AgNb3 (Pm-3n), (211)-oriented surface by r2SCAN -> surface energy 2.08 J/m²
TiO2 (titania) (Pm-3m) by r2SCAN -> calculated least direct gap 3.23 eV [measured: TiO2 (anatase, I41/amd): smallest direct gap 3.98 eV (experiment quoted from earlier work)]
ZnV2O6 (zinc metavanadate) (C2/c) by r2SCAN+U+rVV10 -> density 3.69 g/cm³, energy above competing phases 19 meV/atom [measured: ZnV2O6 (C2): density 4.38 g/cm³ (single crystal, X-ray density)]
ilmenite nickel titanium oxide (R-3), ion: O, by: vacancy, directions: 1 by r2SCAN+U (on a learned potential's structures, which DFT didn't relax again where its forces were small, with any size correction from that potential's own relaxations) -> migration barrier for O by vacancies along the easiest path 1.00 eV
ErCl2 (erbium(II) chloride) (F-43m), (100)-oriented surface by r2SCAN+D4 -> surface energy 0.42 J/m²
beta-trilithium phosphate by r2SCAN -> density 2.51 g/cm³, energy above competing phases -151 meV/atom, cohesive energy 5.02 eV/atom [measured: density 2.46 g/cm³ (lithiophosphate, measured specific gravity)]
CdCu4Tm (F-43m) by r2SCAN -> energy of formation -0.28 eV per atom
SrBa3O4 (Pm-3m) by r2SCAN -> shear modulus 41 GPa, Young's modulus 105 GPa
La3InO6 (Cmc21), (110) surface by r2SCAN+rVV10 -> semilocal electron affinity 1.99 eV, semilocal ionisation energy 5.22 eV
Zn4Se3F2 (I41/amd) by r2SCAN+rVV10 -> volume 19.4 Å³ per atom
Mo3K7O13 (P-1) by r2SCAN+U -> bulk modulus 25 GPa
LuSc3O6 (R3) by r2SCAN -> volume 12.1 Å³ per atom
BiAl7Ga7As13 (R3) by r2SCANh -> energy of formation -0.52 eV per atom
CsRb3Lu4O8 (R-3m) by r2SCAN -> energy of formation -2.92 eV per atom
GaCu7Ni4 (P6_3) by HSE06 -> calculated band gap 0.00 eV
ZrMgLi2O4 (I-4m2) by HSE06 -> calculated least direct gap 4.99 eV, calculated band gap with spin-orbit coupling 4.77 eV, density 4.06 g/cm³, energy above competing phases 22 meV/atom
InZn2AgSe4 (I-42m) by HSE06 -> volume 25.6 Å³ per atom
sulvanite-type copper tantalum selenide by r2SCAN -> density 6.30 g/cm³, energy above competing phases -91 meV/atom, cohesive energy 4.31 eV/atom
La3ThNb8Al16 (I4/mmm) by r2SCAN -> calculated band gap 0.00 eV
Ca16Hf15TeO48 (P1) by Slack's formula on r2SCAN's elastic constants -> lattice thermal conductivity at 300 K by Slack's formula 4.2 W/(m K)
CoReB (Pnma), (112)-oriented surface by r2SCAN (remark: on (112), O next to Re, H to Co and Re) -> barrier to splitting gaseous H2O in r2SCAN 0.03 eV, barrier to splitting adsorbed H2O in r2SCAN 0.93 eV, transition-state energy for splitting H2O in r2SCAN 0.03 eV
In15IrTaV15O64 (P1) by r2SCAN -> net moment 0.00 μB per atom
Be6Mn2Si (P-3m1) by r2SCAN -> density 3.99 g/cm³, energy above competing phases 32 meV/atom, cohesive energy 3.93 eV/atom, states at Fermi level 0.04 per eV per atom
Th5Cs2Sb6 (R-3m) by r2SCAN+rVV10 -> net moment 0.00 μB per atom